Q: What does optB86b-vdW give for GeSi6C (Amm2) (uniaxial strain ∥ [001]: -1.5%)?
A: The density of states within about 0.2 eV of the Fermi level is 0.100 states/eV per atom.

Q: What does MS-B86bl give for TiB (Pnma)?
A: The density of states within about 0.2 eV of the Fermi level is 0.471 states/eV per atom.

Task: estimate the DFT (PBEsol) result for β-diplatinum silicide ([1-100], [11-20] shear strain component = +3%).
Answer: density of states within about 0.2 eV of the Fermi level 0.202 states/eV per atom, energy relative to the unstrained cell 0.989 meV/atom and shear stress 0.718 GPa

Q: What does r2SCAN+rVV10 give for Hf4TiW (Amm2)?
A: The density of states within about 0.2 eV of the Fermi level is 1.088 states/eV per atom.

Q: What does hybrid DFT (HSE06) give for WC-type tantalum carbide?
A: The density of states within about 0.2 eV of the Fermi level is 0.659 states/eV per atom, the mean Fermi velocity is 4.432 10⁵ m/s, the shear modulus (Hill average) is 150.1 GPa, the Young's modulus (Hill average) is 388.5 GPa, the elastic constant C11 is 563.1 GPa and the elastic constant C12 is 183.6 GPa.
Experimentally, TaC (Fm-3m) has a shear modulus of 216 GPa (room-temperature experiment of Brown et al. 1966) and a Young's modulus of 560 GPa.

Q: What does DFT (r2SCAN) give for Nb3CrAl2B2 (P3m1) (on the lattice of Nb3CrAl2C2)?
A: The density of states within about 0.2 eV of the Fermi level is 0.450 states/eV per atom, the shear modulus (Hill average) is 121.7 GPa, the Young's modulus (Hill average) is 303.1 GPa, the elastic constant C11 is 343.6 GPa, the elastic constant C12 is 117.3 GPa and the elastic constant C13 is 139.7 GPa.

Task: estimate the DFT-LDA result for TiZnSn (P63/mmc).
Answer: density of states within about 0.2 eV of the Fermi level 1.094 states/eV per atom, spin polarisation near the Fermi level 8.07 % and largest spin moment on one atom 0.278 μB

Task: estimate the optB88-vdW result for RhAgIr6 (P4/mmm).
Answer: density of states within about 0.2 eV of the Fermi level 1.355 states/eV per atom

Task: estimate the r2SCAN+rVV10 result for Sc2NiCu2 (I4/mmm).
Answer: density of states within about 0.2 eV of the Fermi level 0.463 states/eV per atom

Task: estimate the r2SCAN+SOC result for V2S3 (vanadium(III) sulfide) (R-3c) (remark: doubtful: the average over energy may be far from the value at the Fermi level itself, and can even change the other way).
Answer: density of states within about 0.2 eV of the Fermi level 0.614 states/eV per atom

Task: estimate the DFT (r2SCAN) result for BaCu2P2 (P4/nmm) (remark: doubtful).
Answer: density of states within about 0.2 eV of the Fermi level 0.388 states/eV per atom

Q: What does WC give for AuAgZn2 (Fm-3m)?
A: The density of states within about 0.2 eV of the Fermi level is 0.240 states/eV per atom and the mean Fermi velocity is 14.21 10⁵ m/s.

Q: What does mBEEF give for Pd2PtAl2 (C2)?
A: The density of states within about 0.2 eV of the Fermi level is 0.204 states/eV per atom.

Q: What does DFT (PBEsol) give for Ti2WGe2 (P4/mbm)?
A: The density of states within about 0.2 eV of the Fermi level is 0.383 states/eV per atom, the shear modulus (Hill average) is 95.97 GPa, the Young's modulus (Hill average) is 244.4 GPa, the elastic constant C11 is 298.6 GPa, the elastic constant C12 is 191.2 GPa and the elastic constant C13 is 109.0 GPa.

Task: estimate the SCAN+rVV10 result for SiTe3 (P4/mmm) (remark: doubtful).
Answer: density of states within about 0.2 eV of the Fermi level 0.468 states/eV per atom and mean Fermi velocity 9.784 10⁵ m/s

Q: What does DFT (PBEsol) give for Mo3Ag (Pm-3n)?
A: The density of states within about 0.2 eV of the Fermi level is 0.778 states/eV per atom.

Q: What does DFT-LDA give for NiAl3 (nickel trialuminide) (Pmmm) ((010) plane strained biaxially by -0.8%)?
A: The density of states within about 0.2 eV of the Fermi level is 0.404 states/eV per atom and the mean Fermi velocity is 7.323 10⁵ m/s.

Q: What does DFT (r2SCAN) give for Ti4Ge2SnPb (P2/m)?
A: The density of states within about 0.2 eV of the Fermi level is 0.606 states/eV per atom.

Q: What does DFT (PBEsol) give for Pt2Cu3Au3 (P2/m) (P2/m order with 67% unlike pairs)?
A: The density of states within about 0.2 eV of the Fermi level is 0.351 states/eV per atom.

Task: estimate the AM05+U+SOC result for UPSe (P4/nmm).
Answer: density of states within about 0.2 eV of the Fermi level 0.362 states/eV per atom, largest spin moment on one atom 1.490 μB and largest orbital moment on one atom, in size 3.408 μB
When UPSe (P4/nmm) is measured, the ordered moment is 1.4 μB (ZrSiS type, for U).

Task: estimate the hybrid DFT (HSE06) result for TaMoCo3Cu (R3m).
Answer: density of states within about 0.2 eV of the Fermi level 0.505 states/eV per atom, spin polarisation near the Fermi level -21.23 % and largest spin moment on one atom 2.158 μB

Task: estimate the hybrid DFT (HSE06) result for USbS (P4/nmm).
Answer: density of states within about 0.2 eV of the Fermi level 0.136 states/eV per atom, spin polarisation near the Fermi level 77.99 % and largest spin moment on one atom 2.637 μB

Q: What does DFT (PBEsol) give for PdNiInSb (P4mm)?
A: The density of states within about 0.2 eV of the Fermi level is 0.385 states/eV per atom and the mean Fermi velocity is 5.767 10⁵ m/s.

Task: estimate the HISS result for TiAu4 (I4/m) (uniaxial [100] strain of +1.5%, laterally clamped).
Answer: density of states within about 0.2 eV of the Fermi level 0.297 states/eV per atom, energy relative to the unstrained cell 2.254 meV/atom and uniaxial stress, positive in tension 2.881 GPa